Calculated properties

At the PBEsol level, SrCuPb [P63/mmc] shows a DOS within ~0.2 eV of E<sub>F</sub> of 0.836 states/eV per atom. According to PBEsol, TaCo [Immm] has a DOS within ~0.2 eV of E<sub>F</sub> of 0.830 states/eV per atom, a Voigt–Reuss–Hill shear modulus of 78.21 GPa, a VRH-averaged elastic modulus E of 212.4 GPa, a ΔE relative to Pnma of 54.36 meV/atom, a Poisson's ratio (Hill) of 0.358 and an aggregate compressional wave velocity V<sub>P</sub> of 4.979 km s⁻¹. At the HSE06 level, Ba<sub>2</sub>TiTaO<sub>6</sub> [Fm-3m] shows a computed band gap E<sub>g</sub> of 0.00 eV. According to r2SCAN, WNb<sub>2</sub>Ge<sub>2</sub>Si<sub>4</sub> [C2/m] (+3% uniaxial deformation along [001]) has a lattice parameter a of 12.93 Å, a unit cell dimension b of 3.269 Å, a c lattice constant of 8.392 Å, a D<sub>calc</sub> of 7.710 g/cc, an average nearest-neighbor distance of 2.661 Å and a minimum distance from W to its nearest neighbors of 2.663 Å. According to LDA, Na<sub>2</sub>LiRhH<sub>6</sub> [P-3m1] (remark: without LO-TO splitting) has a highest optical phonon frequency at Γ of 1910 1/cm. At the r2SCAN level, BaTiSe3 [P63/mmc] (+2% uniaxial strain along [0001], other dimensions held) (remark: doubtful) shows a DOS within ~0.2 eV of E<sub>F</sub> of 0.221 states/eV per atom. According to HSE06, W<sub>2</sub>Ru<sub>7</sub>Co [P3m1] (+2.25% [1-100]/[0001] shear strain) (remark: doubtful: the cells may be in different spin or electronic states, so their differences needn't come from the stated change) has a magnetic moment of 0.17 μB/atom. At the vdW-DF3-opt1 level, SrRu<sub>2</sub>O<sub>6</sub> [P-31m] shows a V/N of 13.4 Å^3/atom. At the PET-OMat-S (machine-learned potential) level, MoTaTi<sub>2</sub>Ge<sub>2</sub> [Pmc2<sub>1</sub>, #26] shows a lowest optical phonon frequency at Γ (imaginary shown as negative) of 96.00 1/cm. According to PBEsol, Sc<sub>2</sub>PSe [Pmmn] has a K<sub>0</sub> of 95 GPa. At the PBEsol+D3(BJ) level, C<sub>5</sub>H<sub>5</sub>ClIN [P2<sub>1</sub>/m] shows a computed minimum direct band gap of 1.940 eV. According to optPBE-vdW, perovskite-type cadmium metagermanate (remark: doubtful: it includes the strain energy of another functional's geometry) has an E<sub>f</sub> of -1.50 eV/atom. At the PET-MAD-S 1.6 (machine-learned potential) level, radium oxide (RaO) [F-43m] shows a V/N of 28.6 Å^3/atom. At the SevenNet-0 (machine-learned potential) level, Hf<sub>2</sub>Nb<sub>3</sub>RuN<sub>6</sub> [Amm2] (remark: without LO-TO splitting) shows a highest optical phonon frequency at Γ of 652 1/cm. At the mBEEF level, Al6BP7 [R3m] shows a computed minimum direct band gap of 1.508 eV. According to r2SCAN, Y<sub>2</sub>CoMnCSi<sub>2</sub> [Cm] (-3% uniaxial deformation along [001], cell otherwise fixed) has an average nearest-neighbor distance of 2.133 Å, a minimum distance from Co to its nearest neighbors of 1.822 Å and a maximum first-shell bond length around cobalt of 1.822 Å. According to LDA, HfCrAl<sub>6</sub> [P4/mmm] (spin spiral with a rotation angle of 120°) (remark: doubtful: it includes the strain energy of another functional's geometry) has a relative energy (ferromagnetic start = 0) of 38.02 meV per Cr atom. At the HSE06 level, CaLaGa<sub>4</sub> [F-43m] (constrained to the CaLaAl<sub>4</sub> lattice) shows a DOS within ~0.2 eV of E<sub>F</sub> of 0.487 states/eV per atom. According to GFN1-xTB (tight binding), WMo<sub>3</sub>S<sub>6</sub>Se<sub>2</sub> [Imm2] (pressurized to 1 GPa) (remark: doubtful: it relaxed to a cell whose proportions differ from the given one's by over 8%) has a directionally averaged hole effective mass (harmonic mean) of 1.117 m₀. At the SevenNet-0+D3(BJ) (machine-learned potential) level, C<sub>5</sub>H<sub>7</sub>F<sub>2</sub>N<sub>5</sub> [Pnma] shows a V/N of 8.9 Å^3/atom. According to PBEsol, SrRuFeO<sub>6</sub> [P-31c] (remark: doubtful: a reported test of magnetic order or of stability may not show what is said of it) has a magnetic moment of 0.00 μB/atom. At the r2SCAN level, K2BaSnI6 [R3] (at 4 GPa) (remark: doubtful) shows a directionally averaged hole effective mass (harmonic mean) of 1.864 m₀. According to TASK, Sn<sub>6</sub>GePb<sub>5</sub> [P3m1] has a DOS within ~0.4 eV of E<sub>F</sub> of 0.161 states/eV per atom. According to HSE06+D3, alpha-carbon tetrafluoride [C2/c] (remark: doubtful: two programs disagree under rVV10) has a V/N of 13.4 Å^3/atom. In the lab, it shows a volume of 13.28 Å³/atom (diffraction).